Formula & Symmetry & System & Method & Result & experiment \\
\hline
CrAs2Se6 & R3 & - & r2SCAN+rVV10 & electronic DOS in a window of about ±0.2 eV centered on the Fermi energy 0.582 states/eV per atom; electron spin polarization in an energy window around EF 69.97 %; maximum local spin moment 2.946 μ_B & - \\
Pd2CuGa & P4/mmm & +1.6% biaxial strain in the (001) plane, other dimensions held & HSE06 & computed energy band gap 0.00 eV & - \\
zirconium molybdate & P-3m1, #164 & uniaxial [11-20] strain of -2% & rev-vdW-DF2 & volume 16.1 A^3/atom & unstrained ZrMo2O8 (C2/c): volume 13.00 Å³/atom (diffraction) \\
Ni2RuAl4 & R3m, #160 & - & r2SCAN & volume 13.5 A^3/atom & - \\